Compound & Symmetry & System & Method & Result & experimental value \\
\hline
rhombohedral NiO & R$\bar{3}$m & - & WC & maximum spin magnetic moment on a single atom 1.295 Bohr magnetons & ordered moment 1.94 μB (for Ni, 2 K, neutron powder diffraction) \\
MgMn6Sn6 & P6/mmm & - & r2SCAN meta-GGA & maximum spin magnetic moment on a single atom 2.934 Bohr magnetons & ordered moment 2.32 μB (powder, for Mn, 2 K, neutron diffraction) \\
rhombohedral MgNiO$_{2}$ & R$\bar{3}$m & - & HSE06 hybrid DFT & maximum spin magnetic moment on a single atom 1.693 Bohr magnetons & - \\
rhombohedral BaNiSe$_{2}$ & R$\bar{3}$m & +2% biaxial strain in the (0001) plane, other dimensions held & optB88-vdW & maximum spin magnetic moment on a single atom 1.196 Bohr magnetons & - \\
GeCrTe$_{3}$ & - & ultrathin sheet & DFT (PBEsol) & maximum spin magnetic moment on a single atom 2.990 Bohr magnetons & - \\
Fe3BP & Cmcm & - & DFT (PBE) & maximum spin magnetic moment on a single atom 1.470 Bohr magnetons & - \\
Ag2CoAlF7 weberite & - & - & r2SCAN meta-GGA & maximum spin magnetic moment on a single atom 2.770 Bohr magnetons & - \\
tetragonal CsNa$_{2}$CoF$_{5}$ & P4/mbm & - & r2SCAN meta-GGA & maximum spin magnetic moment on a single atom 2.700 Bohr magnetons & - \\
Mn$_{2}$PAsS$_{6}$ & - & ultrathin sheet & DFT-LDA & maximum spin magnetic moment on a single atom 1.947 Bohr magnetons & - \\
orthorhombic EuLa$_{3}$Pt$_{2}$Al$_{14}$ & Imm2 & - & PBE+U & maximum spin magnetic moment on a single atom 6.710 Bohr magnetons & - \\
MnSe & R-3m & - & r2SCAN meta-GGA & maximum spin magnetic moment on a single atom 4.300 Bohr magnetons & - \\
rhombohedral Y$_{4}$Ni$_{9}$Ga$_{5}$ & R$\bar{3}$m & - & DFT (PBE) & maximum spin magnetic moment on a single atom 0.000 Bohr magnetons & - \\
monoclinic Ti$_{3}$VO$_{8}$ & C2/m & +1.5% biaxial strain in the (100) plane, other dimensions held & DFT (PBEsol) & maximum spin magnetic moment on a single atom 0.687 Bohr magnetons; energy relative to the unstrained structure 7.510 meV per atom; ⟨σ$_{∥}$⟩ (tension positive) 7.758 GPa & - \\
trigonal ordered Rb1.5Na0.5CoF4 & P-3m1, #164 & - & PBE+U & maximum spin magnetic moment on a single atom 2.740 Bohr magnetons & - \\
tetragonal Rb$_{3}$CoF$_{6}$ & I4/mmm & - & DFT (PBEsol) & maximum spin magnetic moment on a single atom 3.087 Bohr magnetons & - \\
cubic CdNi$_{3}$Mn$_{4}$O$_{12}$ & Im$\bar{3}$ & - & r2SCAN meta-GGA & maximum spin magnetic moment on a single atom 2.790 Bohr magnetons & - \\